First-principles data

DFT (PBEsol) gives Mg4Se3Te (space group P3m1) (+1.6% uniaxial strain along [1-100]) a volume of 27.9 Å3/atom.
GFN1-xTB (tight binding) predicts that altaite (lead telluride) (uniaxial strain ε = -2.4% along [001]) has a volume of 29.4 Å3/atom. Experimentally, unstrained PbTe (Fm-3m) has a volume of 33.73 Å³/atom (diffraction).
MACE-MPA-0 (machine-learned potential) gives the strontium manganese antimonide SrMnSb2 (space group No. 119) (pressurized to 8 GPa) a volume of 23.9 Å3/atom.
PET-OMat-S (machine-learned potential) predicts that Zn3P2 (zinc phosphide) (space group No. 206) has a volume of 18.8 Å3/atom. As measured, Zn3P2 (P42/nmc) has a volume of 18.59 Å³/atom (diffraction).
PET-OMAD-S+D3(BJ) (machine-learned potential) gives the indium aluminum gallium oxide InAl2GaO6 (space group No. 146) (under biaxial strain of +1% in the (0001) plane) a volume of 9.7 Å3/atom.
DFT (PBEsol) predicts that the aluminum tantalum niobium oxide Al2TaNbO8 (space group No. 30) has a volume of 10.0 Å3/atom.
PW91 predicts that the Zn-Al compound ZnAl (space group No. 166) (remark: doubtful: it relaxed to a cell whose proportions differ from the given one's by over 8%) has a volume of 15.9 Å3/atom.
BKS (force field) gives α-cristobalite silica (space group No. 92) a volume of 13.2 Å3/atom. In experiments on it, the volume is 14.40 Å³/atom (338 K, diffraction).